Simulation summary

With derived from G0W0 with the Bethe-Salpeter equation (from r2SCAN), we obtain for hexagonal ScHCl2 (P63/mmc) a calculated mismatch between the optical gap and 4.4 eV of 0.02 eV. Calculations on tetragonal Li2BF5 (P4222) with DFT (PBE) yield a net moment of 0.0 μB/atom. Calculations on orthorhombic Fe2TlF7 (Pmc21) with r2SCAN+U yield an energy of formation of -2.5 eV/atom. With DFT (r2SCAN), we obtain for monoclinic Na11Mn8P9O4 (P2) an energy of formation of -1.1 eV/atom. Calculations on cubic BeNiP (F-43m) with DFT (r2SCAN) yield a density of 4.87 g/cm³, a cohesive energy of 4.39 eV/atom and a states at Fermi level of 0.32 per eV per atom. With r2SCAN+rVV10, we obtain for trigonal ThRb2Br6 (P-3m1) a calculated band gap of 4.3 eV. With rev-vdW-DF2, we obtain for cubic IrTeI (F-43m) a net moment of 0.0 μB/atom. Calculations on Sr2CuAuAs2 (Pmm2) with r2SCAN+rVV10 yield a density of 6.94 g/cm³, an energy above competing phases of 32 meV/atom, a cohesive energy of 3.96 eV/atom and a states at Fermi level of 0.18 per eV per atom. With r2SCAN+rVV10, we obtain for Li2EuBe2Si2 (R-3m) a shear modulus of 55.8 GPa and a Young's modulus of 126 GPa. Calculations on trigonal MnBe3O5 (P31m) with r2SCAN+U yield an energy of formation of -2.6 eV/atom. With DFT (r2SCAN), we obtain for hexagonal Ni3NaBAs (P6/mmm) a volume of 13 Å³/atom. With r2SCAN+rVV10, we obtain for tetragonal TlKSe2 (I4/mcm) a density of 5.85 g/cm³, an energy above competing phases of -48 meV/atom and a cohesive energy of 2.98 eV/atom. Calculations on Ba2Si2O5Cl2 (R32) with optB86b-vdW yield an energy of formation of -3.0 eV/atom. With r2SCAN+rVV10, we obtain for orthorhombic Ca2AsN3 (Cmc21) a volume of 15 Å³/atom. Calculations on ThSe2 (Pnma) with r2SCAN+rVV10 yield a calculated band gap of 0.9 eV. Calculations on hexagonal Mn6NbGe6 (P6/mmm) with DFT (r2SCAN) (remark: the magnetic order is undecided) yield a net moment of 0.0 μB/atom. With hybrid DFT (HSE06), we obtain for monoclinic PaCs3O4 (C2) a calculated least direct gap of 1.95 eV. Calculations on tetragonal HgRhCsAs (P4/nmm) with DFT (r2SCAN) yield an energy of formation of -0.5 eV/atom. Calculations on K2Cu2NiO4 (C2/m) with DFT (r2SCAN) yield a largest atomic moment of 0.51 μB, a magnetisation of 0.00 T and a lead of parallel spins over the best other order of -132 meV per magnetic atom. With DFT (r2SCAN), we obtain for CsFeF6 (R-3) a net moment of 0.0 μB/atom. Calculations on triclinic HgB3O5 (P-1) with DFT (r2SCAN) yield a net moment of 0.0 μB/atom. Calculations on Li2CdSiO4 (Pmn21) with hybrid DFT (HSE06) yield a calculated least direct gap of 4.90 eV. Calculations on KIn3S4 (R-3m) with hybrid DFT (HSE06) yield a calculated least direct gap of 2.13 eV. Experiment gives K3VO4 (I-42m) a volume of 17.82 Å³/atom (diffraction). With DFT (r2SCAN), we obtain for tetragonal K3VO4 (potassium orthovanadate) (I-42m) a volume of 18 Å³/atom. With DFT (r2SCAN), we obtain for double perovskite Ba2MgWO6 (Fm-3m) an energy to give off O2 of 8.74 eV per molecule and a mass that the first step gives off as O2 of 8.3 %. With DFT (r2SCAN), we obtain for orthorhombic Ni5SrGe2P (Cmcm) an energy of formation of -0.5 eV/atom. Calculations on orthorhombic SrGa2Se4 (strontium selenogallate) (Ama2) with r2SCAN+D3 yield an energy of formation of -1.2 eV/atom. Calculations on As4S7 (P21) with r2SCAN+D4 yield a net moment of 0.0 μB/atom. Measurements on NiSb2O6 (P42/mnm) find an ordered moment of 1.6 μB (for Ni, 1.5 K, neutron powder diffraction). With r2SCAN+U, we obtain for NiSb2O6 (P42/mnm) a largest atomic moment of 1.71 μB, a magnetisation of 0.00 T and a lead of parallel spins over the best other order of -6 meV per magnetic atom. Measurements on TlS (I4/mcm) find a band gap of 0.9 eV. Calculations on tetragonal thallium monosulfide (I4/mcm) with hybrid DFT (HSE06) yield a calculated band gap of 0.9 eV. With hybrid DFT (HSE06), we obtain for rhombohedral KY(SO4)2 (potassium yttrium sulfate) (R-3) a calculated band gap of 7.6 eV. Calculations on Zn4TlAs3 (R-3m) with hybrid DFT (HSE06) yield a calculated band gap of 0.0 eV.